First-principles data

At the DFT-LDA level, a two-dimensional structure of ordered Al0.5Ga0.5Te0.5Se0.25S0.25 (remark: doubtful) shows an ionization potential of 5.2 eV.
According to RPBE, the (100) face of ZrNiGe2 (Pmn2_1) (d_slab = 7.9 Å) has a work function of 3.8 eV.
At the r2SCAN meta-GGA level, a B dopant on a C site in Nb2CN (P-6m2) (1 in every 12 substituted) shows a density of states within about 0.4 eV of the Fermi level of 0.503 states/eV per atom.
According to GGA-PBEsol, silicon carbide (P3m1) has a lattice constant a of 3.080 Å and a lattice constant c of 12.60 Å.
At the MACE-MPA-0 (machine-learned potential) level, a neutral vacant Al site (site 8 of 8) in ordered AlP0.75As0.25 (Pm) (32-atom supercell, referenced to the pure elements) shows a formation energy of 3.7 eV.
According to GGA-PBEsol, Nb substituting for Ti in TiNiSi2 (P4/mmm) (1 in 8) has a density of states within about 0.4 eV of the Fermi level of 0.503 states/eV per atom.
At the GGA-PBEsol level, a Bi dopant on a Sn site in cadmium tin phosphide chalcopyrite (1 in every 8 substituted) (remark: doubtful) shows a net spin moment of the cell of 0.090 μB and a largest spin moment on one atom of 0.007 μB.
According to PBE+D3(BJ), an As dopant on a Ge site (next to 3 Ge and 1 Sn) in SnGe2 (P3m1) (1 in every 16 substituted) has a density of states within about 0.4 eV of the Fermi level of 0.138 states/eV per atom.
At the GGA-PBEsol level, ordered GaSb0.75As0.25 (P-43m) shows a bulk modulus of 56 GPa.
According to DFT-LDA, a sheet of alpha-V2O5 (Pmmn) (1 layer) has a cleavage energy of 0.5 J/m².
At the PET-OMAD-S (machine-learned potential) level, Sn3PbSe4 (Pm-3m) shows a formation energy of -0.5 eV per atom.
Measurements on bulk SiO2 (P42/mnm) find an optical gap of 8.75 eV (single crystal, 290 K, optical absorption threshold). According to PBE0@PBE, the (110) face of beta-cristobalite silica (I-42d) (d_slab = 10.6 Å) has a computed smallest direct gap of 6.497 eV.